crystal  space group  case  experiment  theory  remark  result
ZrTi3S5O3  Amm2  -  -  r2SCAN+rVV10  doubtful: it includes the strain energy of another functional's geometry  mixing enthalpy with respect to Cmmm ZrTi3O8 and Cmmm ZrTi3S8 140.5 meV/atom
rutile vanadium dioxide  P4_2/mnm  (100)-oriented surface, film 6.8 angstroms in thickness  -  GGA-PBEsol  -  density of electronic states g(E) within roughly 0.2 eV on either side of the Fermi level 0.428 states/eV per atom; DOS spin polarization near EF 75.88 %; maximum atom-resolved spin moment 1.443 Bohr magnetons
alpha-quartz germania  P3_121  (0001)-oriented surface, film 7.7 angstroms in thickness  bulk GeO2 (hexagonal, quartz type, P3121): band gap = 6.6 eV  HSE  -  computed VBM–CBM gap 4.23 eV
TaNbO5  Pm  neutral Ta-site vacancy, 28-atom supercell, referenced to the pure elements  -  vdW-DF-C09  -  formation enthalpy 16.94 eV
Te6O11Br2  Cmcm  neutral O-site vacancy (site 1 of 4), 38-atom supercell, referenced to the pure elements  -  PBE+D3(BJ)  -  formation enthalpy 2.60 eV
wurtzite SnC  P63mc  -  -  GGA-PBEsol  -  mean atomic volume 15.9 Å3/atom
LaNi2P2  I4/mmm  -  -  SevenNet-l3i5 (machine-learned potential)  -  ΔHf -1.02 eV per atom
BaSrIn2O5  Cc  neutral Ba-on-Sr antisite defect, 36-atom supercell, referenced to the pure elements  -  SevenNet-l3i5 (machine-learned potential)  -  formation enthalpy 0.39 eV
W5Mo2  Fmmm  -  -  MACE-MPA-0 (machine-learned potential)  -  ΔHf 0.00 eV per atom
TiTa2NbC4  R3m  -  -  GGA-PBE  -  a 3.146 Å; lattice constant c 30.76 Å
PtNi3Si4  Pm  Co substituting for Ni (site 2 of 3), doped with 16.7% cobalt, biaxially strained by -1.2% in the ordered crystal's own (010) plane  -  GGA-PBE  -  a 5.225 Å; b-axis lattice constant 3.453 Å; lattice constant c 5.696 Å; ⟨d⟩ from the doped site to its 10 NNs 2.478 Å; relative change in volume per atom -0.601 %
Sn3PbSe4  Pm-3m  neutral Pb-on-Se antisite defect (next to 6 Sn), 32-atom supercell, referenced to the pure elements  -  GGA-PBEsol  -  formation enthalpy 1.95 eV
Ba4SnPb3S8  P1  -  -  r²SCAN  -  average electron effective mass 0.38 mₑ
GeSiO4  Cmmm  (100)-oriented surface, film 12.1 angstroms in thickness  -  r²SCAN  -  ionisation energy 8.45 eV
CuInAl  Fmmm  -  -  PET-MAD-S 1.6 (machine-learned potential)  -  ΔHf 0.01 eV per atom
InCr3O4Cl4  Pmm2  sheet, 2 layers  -  LDA+U  doubtful  ionisation energy 6.22 eV
C15b CaMgNi4  -  Ag substituting for Mg, 1 out of 4  -  MACE-MPA-0 (machine-learned potential)  -  energy of substitution 0.64 eV
HfW  Pm-3m  (110) surface, 14.0 Å film  -  r²SCAN  -  vacuum work function 4.44 eV
Mg2ZnO3  P-3m1  neutral Mg vacancy (site 1 of 2), 48-atom cell, from the pure elements  -  PBE+D3  doubtful: it includes the strain energy of another functional's geometry  formation enthalpy 8.14 eV
VCoSi  Pnma  (100) surface, 8.9 Å film  -  GGA-PBE  -  density of electronic states g(E) within roughly 0.2 eV on either side of the Fermi level 0.852 states/eV per atom
TaVO5  P2_1/m  (010)-oriented surface, film 7.4 angstroms in thickness  -  DFT-LDA  -  E_vac − E_CBM 5.30 eV
PtFeCo5Ni  Immm  -  -  GGA-PBEsol  -  mass per unit volume 11.21 g/cm³; average nearest-neighbor distance 2.497 Å; a 4.994 Å; b-axis lattice constant 5.018 Å; lattice constant c 7.144 Å; average distance from Ni to its 12 nearest neighbors 2.510 Å
Zr3Ga2  P4/mbm  (100)-oriented surface, film 3.6 angstroms in thickness  -  GGA-PBE  doubtful: it includes the strain energy of another functional's geometry  surface energy σ 2.07 J/m2
ZrBr3  P63/mcm  -  -  DFT-LDA  -  density of electronic states g(E) within roughly 0.4 eV on either side of the Fermi level 0.311 states/eV per atom
CoNi3Si8  Pmmm  Sn substituting for Si (next to 1 Co and 3 Ni), 1 out of 16  -  r²SCAN  doubtful: it includes the strain energy of another functional's geometry  energy of substitution 1.58 eV
B1 aluminum nitride  -  (001)-oriented surface, film 10.1 angstroms in thickness  AlN (F-43m): smallest direct gap = 5.93 eV (film, spectroscopic ellipsometry)  rVV10  -  computed smallest valence-to-conduction band gap at the same k-point 3.049 eV
antimony sulfobromide (SbSBr)  Pnma  -  band gap = 2.2 eV (single crystal, photoconductivity spectrum)  PBE0  -  computed largest eigenvalue gap in the neighborhood of the Fermi level 3.014 eV; computed HOMO-LUMO energy gap ΔEHL 3.014 eV
ScNbC2  R-3m  -  -  r²SCAN  -  electronic density of states at the Fermi level N(EF) 0.135 states/eV per atom
Pb3ZrHf2O9  Amm2  -  -  optB86b-vdW  -  average electron effective mass 0.34 mₑ
RuNiGe2  P2_1  (100)-oriented surface, film 14.3 angstroms in thickness  -  GGA-PBE  -  vacuum work function 4.40 eV
ilmenite-type MnNiO3  R-3  -  ordered moment = 2.2 μB (for Mn, neutron diffraction)  r²SCAN  -  maximum atom-resolved spin moment 2.424 Bohr magnetons
zinc-blende magnesium selenide  -  Al substituting for Mg, with 3.7% aluminum  -  GGA-PBEsol  -  a 5.933 Å; ⟨d⟩ from the doped site to its 4 NNs 2.453 Å; relative change in volume per atom -0.141 %